At the r²SCAN+U level, Sr₂Fe₆O₁₁ in P1, No. 1 shows a computed least direct gap of 2.45 eV.
According to DFT (r2SCAN), RbScCl₃ in Pnma, No. 62 has a net magnetic moment of 0.00 μB/atom.
According to DFT (r2SCAN), LiPbIrF₆ in R3, No. 146 has a volume of 13.7 Å³/atom.
At the DFT (r2SCAN) level, CuNi₂TeO₆ in C2/m, No. 12 shows a density of 5.88 g/cm³ and a cohesive energy of 4.26 eV/atom.
At the DFT (r2SCAN) level, TaFeSi in Pnma, No. 62 shows a largest atomic moment of 2.17 μB, a magnetisation of 0.00 T, a size of the spin polarisation at Fermi level of 0.0 % and a lead of parallel spins over the best other order of -80 meV per magnetic atom.
According to r²SCAN+rVV10, V₆SeS₁₁ in Pm, No. 6 has a bulk modulus of 48 GPa.
According to DFT (r2SCAN), Sr₂FePtO₆ in R3̄, No. 148 has a density of 7.15 g/cm³, an energy above competing phases of 36 meV/atom, a cohesive energy of 5.06 eV/atom and a states at Fermi level of 0.65 per eV per atom.
At the DFT (r2SCAN) level, K₂Mn₄S₅ in C2/m, No. 12 shows a volume of 24.8 Å³/atom.
At the DFT (PBE) level, Mn₅SiB₂ in I4/mcm, No. 140 shows a largest atomic moment of 1.59 μB, a magnetisation of 1.12 T, a size of the spin polarisation at Fermi level of 36 % and a lead of parallel spins over the best other order of 38 meV per magnetic atom. When it is measured, the saturation moment per atom is 0.7662 μB (polycrystal, 5 K, SQUID magnetometry).
According to DFT (PBE), TaIr2B2 in Cc has a density of 16.71 g/cm³, an energy above competing phases of 20 meV/atom, a cohesive energy of 7.56 eV/atom and a states at Fermi level of 0.37 per eV per atom.
According to DFT (r2SCAN), LaGdRu6C2 in Fm-3m has a largest atomic moment of 7.02 μB, a magnetisation of 0.55 T, a size of the spin polarisation at Fermi level of 2 % and a lead of parallel spins over the best other order of 1 meV per magnetic atom.
At the DFT (PBE) level, TaWNi in P4/nmm, No. 129 shows a density of 15.56 g/cm³, an energy above competing phases of 21 meV/atom, a cohesive energy of 7.29 eV/atom and a states at Fermi level of 0.47 per eV per atom.
At the r²SCAN+U level, AlMoO3 in R32 shows a formation energy of -2.61 eV/atom.
According to r²SCAN+rVV10, TlBrO₃ in R3m, No. 160 has a net magnetic moment of 0.00 μB/atom.
According to hybrid DFT (HSE06), beryllium monoxide in Cmc2₁, No. 36 has a volume of 7.2 Å³/atom. In the lab, BeO (P63mc) shows a volume of 6.90 Å³/atom (diffraction).
According to PBE with spin-orbit coupling, self-consistent, K₂AuCrF₆ in P3̄m1, No. 164 has a self-consistent anisotropy constant K in PBE of 0.19 MJ/m³ and a self-consistent anisotropy energy per magnetic atom in PBE of 0.210 meV.